compound & symmetry & method & result & measured \\
\hline
cubic boron arsenide & - & r²SCAN & volume per atom 13.7 Å³ per atom & volume = 13.63 Å³/atom (diffraction) \\
Ni2BeSi2 & P-3m1 & r²SCAN & D_calc 5.41 g/cm3; energy relative to competing phases -22 meV atom⁻¹; energy of cohesion 4.96 eV/atom; electronic DOS g(EF) 0.21 per eV per atom & - \\